First-principles data

formula & space group & system & lab value & method & remark & result \\
\hline
luzonite-type Ga3InN4 & - & - & - & LDA & doubtful: it includes the strain energy of another functional's geometry & energy of formation -0.5 eV per atom \\
Zr4C3N & Pm-3m & - & - & MS2 & - & volume 13 Å³ per atom \\
Mn3N & P6322 & - & - & PBEsol & not the ground state; without LO-TO splitting & top optical phonon 636 cm⁻¹ \\
Cd2MgSSe2 & Cmc2_1 & - & - & PBEsol & - & energy of formation -0.8 eV per atom \\
Sn4S2SeTe & Cm & - & - & PET-OMAD-S (machine-learned potential) & - & volume 26 Å³ per atom \\
AlIn2Y2N5 & R-3m & +3% shear strain between [0001] and [11-20] & - & PBEsol & - & lowest optical phonon at the zone centre (negative if imaginary) 74.94 cm⁻¹; mean electronic relative permittivity 8.925; long-wavelength refractive index (mean over directions) 2.987 \\
Sc2NS & P6_3/mmc & - & - & r2SCAN & - & volume 14 Å³ per atom \\
ThMgN2 & Pmmn & - & - & revTPSS & doubtful: it includes the strain energy of another functional's geometry & energy of formation -1.2 eV per atom \\
BiSr2Cl & R-3m & - & - & BEEF-vdW & - & mean electron mass 0.17 electron masses \\
SnIn2MgAs4 & I-42m & +1.5% biaxial strain in the (001) plane & - & r2SCAN & - & calculated band gap 0.5 eV \\
InAlCu2Se4 & I-4 & - & - & r2SCAN & without LO-TO splitting & top optical phonon 343 cm⁻¹ \\
Fe3Si & Fm-3m & -1.2% uniaxial strain along [110] & unstrained Fe3Si (D0_3, Fm-3m): saturation moment per atom 1.15 μB (polycrystal, 300 K, MPMS magnetometry) & r2SCAN & - & net moment 1.7 μB per atom \\
Nb3N2 & R-3c & - & - & r2SCAN & - & energy of formation -1.1 eV per atom \\
delafossite AgInO2 & R-3m & -1% uniaxial strain along [11-20] & unstrained AgInO2 (3-layer polytype, R-3m): highest zone-centre phonon 614 cm⁻¹ (powder, Raman) & HSE06 & without LO-TO splitting & top optical phonon 618 cm⁻¹ \\
PdRuAl2 & Fm-3m & on the lattice of Hf2RuPd & - & WC & doubtful & mean Fermi velocity 4.218 10⁵ m/s \\
NbLi2PO6 & R-3 & - & - & r2SCAN+D3(BJ)-ATM & - & calculated smallest direct gap 3.743 eV \\
cadmium metasilicate (CdSiO3) & R-3 & - & CdSiO3 (monoclinic, P21/c): formation enthalpy -1189 kJ/mol (298 K) & LDA & - & energy of formation -2.5 eV per atom \\
Y2Zn6Ga & P-3m1 & - & - & PET-MAD-S 1.6 (machine-learned potential) & - & volume 18 Å³ per atom \\
InAuHf & F-43m & - & - & HSE06 & - & calculated band gap 0.6 eV \\
SrYPt2 & Amm2 & - & - & r2SCAN & - & calculated band gap 0.0 eV \\
TiRuAl2 & F-43m & at 12 GPa & - & vdW-DF3-opt2 & - & calculated band gap 0.6 eV \\
AlGaS3 & Cc & +1% uniaxial strain along [001] & - & PBEsol & - & calculated smallest direct gap 2.151 eV \\
TlAuScLi & F-43m & - & - & PET-MAD-S 1.6 (machine-learned potential) & - & energy of formation -0.5 eV per atom \\
Pb5S2Se3 & I4/mmm & - & - & r2SCAN+rVV10+SOC & - & volume 28 Å³ per atom \\